Simulation summary

At the rev-vdW-DF2 level, the neutral carbon interstitial in Ir3Pt (I4/mmm) (32-atom cell, Pt-rich growth conditions) (remark: doubtful: it includes the strain energy of another functional's geometry) shows a defect formation enthalpy ΔH_f of 2.34 eV. At the DFT-PBEsol level, a SrMnSi(100) slab (P4/nmm) (7.9-Å-thick slab) shows a calculated bandgap energy of 0.00 eV. According to r²SCAN+D3(BJ), Mo2ReS4Se2 (Cm) has a density of states within about 0.2 eV of the Fermi energy of 0.586 states/eV per atom. According to DFT-PBEsol, the (110) surface of Ti5Rh4Pt (P4/mmm) (6.1 Å film) has a work function Φ of 4.38 eV. According to DFT (LDA), a WMo2Ru3(11-20) slab (P-6m2) (4.1-Å-thick slab) has a density of states within about 0.2 eV of the Fermi energy of 1.298 states/eV per atom. According to MS1, a neutral carbon vacancy (next to 2 Ti and 4 V) in TiVC (I-4m2) (calculated in a cell of 30 atoms) (remark: doubtful: the average over energy may be far from the value at the Fermi level itself, and can even change the other way) has a density of states within about 0.4 eV of the Fermi energy of 0.639 states/eV per atom. At the hybrid DFT (HSE06) level, the (001) surface of MgH2OCl2 (Pnma) (16.9 Å film) shows an E_surf of 0.95 J m⁻². At the DFT-PBEsol level, neutral arsenic on the nickel site in SrNi2As2O8 (R-3) (52-atom cell, chemical potentials of the pure elements) shows a defect formation enthalpy ΔH_f of 1.49 eV. Experimentally, undoped ScVO4 (I41/amd) has an optical gap of 3.49 eV (77 K, lowest band of the luminescence excitation spectrum). At the DFT-PBEsol level, niobium on the scandium site in scheelite scandium orthovanadate (1/8 substitution) (remark: doubtful) shows a calculated maximum bandgap in the neighbourhood of the Fermi energy of 2.108 eV. At the DFT (r2SCAN) level, the (010) surface of Li3SbNi2O6 (C2/m) (8.9 Å film) shows an ionization potential (IP) of 5.25 eV. At the DFT (LDA) level, gallium on the germanium site in Ba4GeP (Fddd) (1/4 substitution) (remark: doubtful: it includes the strain energy of another functional's geometry) shows a substitution energy E_sub of 0.68 eV. At the DFT (LDA) level, a Mn2TiS4(010) slab (C2/m) (8.2-Å-thick slab) (remark: doubtful: it includes the strain energy of another functional's geometry) shows an E_surf of 1.03 J m⁻².